RbMgZnBO3Br2 (R3) was studied in HSE06 hybrid DFT, where its lowest Γ-point phonon frequency excluding acoustic modes (imaginary reported as negative) equals 35.30 cm^-1.
GeIn2Te4 (R-3m) was studied in optB88-vdW, where its density of electronic states g(E) within roughly 0.2 eV on either side of the Fermi level equals 0.253 states/eV per atom.
CsK2YNb2O8 (P-3m1) was studied in DFT (PBEsol) (remark: doubtful), where its hole effective mass m_h* harmonically averaged over directions equals 3.802 m0.
Within HSE06 hybrid DFT, Ba3Mn2S6 (I4/mmm) is found to have a net magnetization of 0.8 μB/atom.
Within r2SCAN meta-GGA, Al3Sc2Au2Zn (P-4m2) is found to have a V/N of 17 Å^3/atom.
TiPdCoGa (F-43m) was studied in HSE06 hybrid DFT, where its computed VBM–CBM gap equals 0.0 eV.
GaAl2N3 (P6_3mc) ((0001) biaxial strain, ε_∥ = +1%, ε_⊥ = 0) was studied in HSE06 hybrid DFT, where its computed E_g^dir equals 4.460 eV. Measurements on GaAl2N3 (alloy, P63mc) find a band gap of 4.87 eV (film, optical transmittance and reflectance).
MnNi5 (Cmmm) was studied in HISS, where its net magnetization equals 1.5 μB/atom.
Within DFT (PBEsol), 2H-YCuO2 (ε_biax = -0.8% in the (10-10) plane) is found to have a V/N of 15 Å^3/atom.
KLiCu2Br4 (I222) was studied in MS2 (remark: doubtful: it includes the strain energy of another functional's geometry), where its formation energy equals -1.0 eV atom⁻¹.
Within PET-OMat-S (machine-learned potential), KAuTe2 (P4/mbm) is found to have a V/N of 35 Å^3/atom.
Rh3In (Pm-3m) (on the lattice of Pt3In) was studied in PET-OMat-S (machine-learned potential), where its lowest Γ-point phonon frequency excluding acoustic modes (imaginary reported as negative) equals 82.30 cm^-1.
ScGaAl3As5 (Imm2) was studied in SevenNet-0 (machine-learned potential), where its incompressibility equals 65 GPa.
Within RPA@r²SCAN, 2H-SiC (P6_3mc) (from an initial WZ structure) is found to have a ΔE relative to P63mc of 3.00 meV per atom.
CsKHgSe2 (I-4m2) was studied in HSE06 hybrid DFT, where its computed E_g^dir equals 0.951 eV.
Within r2SCAN meta-GGA, CdMgSSe (Pmm2) is found to have a density of 4.002 g/cc, a mean nearest-neighbour distance of 2.515 angstrom, an a of 4.175 angstrom, a cell length b of 4.194 angstrom, a unit-cell parameter c of 5.870 angstrom and an avg. NN distance at the Mg site (4 neighbors) of 2.516 angstrom.